| formula | symmetry | functional | calculated band gap [eV] | lab value |
|---|---|---|---|---|
| LiMoF6 | P-1 | r2SCAN+U | 1.6 | - |
| Pd2GaSb | P-6m2 | LDA | 0.0 | - |
| orthorhombic Ba3 Ge1 S5 | Pnma, #62 | HSE06 | 3.2 | band gap 3.0 eV (orthorhombic, single crystal) |
| tetragonal F4 La1 Li1 | I4₁/a, #88 | r²SCAN | 7.6 | - |
| LiCuZrS3 | Cm | r2SCAN+rVV10 | 1.1 | - |
| cubic Ba2 Hg1 Pd1 | Fm3̄m, #225 | r²SCAN | 0.0 | - |
| RbAg2PS4 | I-42m | r2SCAN+rVV10 | 1.6 | - |
| TaNbSn | Cmcm | r²SCAN | 0.0 | - |
| monoclinic Mg2 O12 Re2 W1 | P2₁/c, #14 | HSE06 | 4.7 | - |
| RbNaSiO3 | Pc | HSE06 | 5.7 | - |
| monoclinic Sc₂S₃ (scandium(III) sulfide) | C2/m, #12 | HSE06 | 1.9 | Sc2S3 (Fddd): band gap 2.8 eV |
| monoclinic Ca1 O4 Rh2 | P2/m, #10 | GW (G0W0@r2SCAN) | 2.6 | - |
| hexagonal K1 Sb1 Sn1 | P6₃mc, #186 | G0W0 with spin-orbit coupling | 0.8 | optical gap 0.54 eV (from a Tauc plot for an indirect gap, at an unstated temperature, by diffuse reflectance) |
| orthorhombic Bi(C₂O₄)(OH) | Pnma, #62 | HSE06 | 4.4 | - |
| rhombohedral Ba15 O48 Sr1 Ti16 | R3m, #160 | HSE06 | 3.8 | - |
| Li2NiFeO4 | P2/m | r2SCAN+U | 0.0 | - |